1. CoAu5 (space group Cmmm): SevenNet-0 (machine-learned potential) (remark: without LO-TO splitting) highest zone-center phonon 131 cm⁻¹
2. Mn2Fe3Pt2Co (space group Pmm2): SevenNet-l3i5 (machine-learned potential) (remark: without LO-TO splitting) highest zone-center phonon 354 cm⁻¹
3. Fe4Pt3Pd2 (space group C2/m): SevenNet-0 (machine-learned potential) (remark: without LO-TO splitting) highest zone-center phonon 201 cm⁻¹
4. Ga6NiSr (space group P4/mmm): HSE06 hybrid DFT (remark: without LO-TO splitting) highest zone-center phonon 251 cm⁻¹
5. MgTi4N5 (space group Immm): DFT (PBEsol) (remark: without LO-TO splitting) highest zone-center phonon 618 cm⁻¹
6. Ni2Pd9S (space group P4/mmm): MACE-MPA-0 (machine-learned potential) (remark: without LO-TO splitting) highest zone-center phonon 209 cm⁻¹
7. PbZnCu2S4 (space group P-42m): PET-OMAD-S (machine-learned potential) (remark: without LO-TO splitting) highest zone-center phonon 296 cm⁻¹
8. InCo4Sc5 (space group P4/mmm): DFT (PBEsol) (remark: without LO-TO splitting) highest zone-center phonon 309 cm⁻¹
9. Bi2S2Se (space group R-3m): r²SCAN+D3(BJ) (remark: without LO-TO splitting) highest zone-center phonon 261 cm⁻¹
10. Mn2Ru3Pt2Ni3 (space group P4/mmm): r2SCAN meta-GGA (remark: doubtful; without LO-TO splitting) highest zone-center phonon 255 cm⁻¹
11. CoFe2Mn3 (space group Cm): MEAM (force field) (remark: without LO-TO splitting) highest zone-center phonon 264 cm⁻¹
12. AlPt12Cr3 (space group P4/mmm): PET-OMat-S (machine-learned potential) (remark: without LO-TO splitting) highest zone-center phonon 229 cm⁻¹
13. HgRuBa2N (space group P4/mmm): DFT (PBEsol) (remark: without LO-TO splitting) highest zone-center phonon 674 cm⁻¹
14. V3C (space group Pmmn): PET-OMAD-S (machine-learned potential) (remark: without LO-TO splitting) highest zone-center phonon 776 cm⁻¹
15. RhLiCs2F6 (space group P-3m1): DFT (PBEsol) (remark: without LO-TO splitting) highest zone-center phonon 576 cm⁻¹
16. BiIn2Au6 (space group C2/m): DFT (PBEsol) (remark: without LO-TO splitting) highest zone-center phonon 138 cm⁻¹
17. LiP3O8 (space group C2/m): DFT (PBEsol) (remark: without LO-TO splitting) highest zone-center phonon 1278 cm⁻¹
18. NbAu3SeTe3 (space group R3m): DFT (PBEsol) (remark: without LO-TO splitting) highest zone-center phonon 269 cm⁻¹
19. SnMgNa2Cl6 (space group R3): PET-OMat-S (machine-learned potential) (remark: without LO-TO splitting) highest zone-center phonon 241 cm⁻¹
20. SbPOCl8 (space group Pnma), at 0.5 GPa: rVV10 (remark: without LO-TO splitting) highest zone-center phonon 1088 cm⁻¹
21. GaKOSe (space group Pmm2): DFT-LDA (remark: without LO-TO splitting) highest zone-center phonon 441 cm⁻¹
22. ZrPbSc2O6 (space group R3): SevenNet-l3i5+D3(BJ) (machine-learned potential) (remark: without LO-TO splitting) highest zone-center phonon 636 cm⁻¹
23. Y2ScAlO6 (space group C2/m): DFT (PBEsol) (remark: without LO-TO splitting) highest zone-center phonon 724 cm⁻¹
24. CuRuNb (space group I4mm): DFT (PBEsol) (remark: without LO-TO splitting) highest zone-center phonon 243 cm⁻¹
25. Al4Ag5Mg (space group P4/mmm): DFT (PBEsol) (remark: without LO-TO splitting) highest zone-center phonon 297 cm⁻¹
26. Nb4W2CoAg (space group R-3m): MACE-MPA-0 (machine-learned potential) (remark: without LO-TO splitting) highest zone-center phonon 191 cm⁻¹
27. CO2 (space group Pbcn), -2.25% biaxial strain in the (100) plane, other dimensions held: HSE06+D3 (remark: without LO-TO splitting) highest zone-center phonon 2468 cm⁻¹; vs experiment: CO2 (alpha-CO2 (cubic), Pa-3): highest zone-centre phonon = 2344 cm⁻¹ (film, 65 K, infrared transmission spectroscopy)
28. V7InN2 (space group P4/mmm): MACE-MPA-0 (machine-learned potential) (remark: without LO-TO splitting) highest zone-center phonon 684 cm⁻¹
29. SbB3N4 (space group Cm): r²SCAN+rVV10 (remark: without LO-TO splitting) highest zone-center phonon 1407 cm⁻¹
30. Pu2O2S (space group P-3m1), +0.8% uniaxial strain along [0001]: optPBE-vdW (remark: without LO-TO splitting) highest zone-center phonon 384 cm⁻¹
31. NiO2F (space group C2221): r2SCAN meta-GGA (remark: without LO-TO splitting) highest zone-center phonon 1075 cm⁻¹
32. AlB2-type TaB2, +3.6% uniaxial strain along [11-20], other dimensions held: DFT (PBEsol) (remark: without LO-TO splitting) highest zone-center phonon 787 cm⁻¹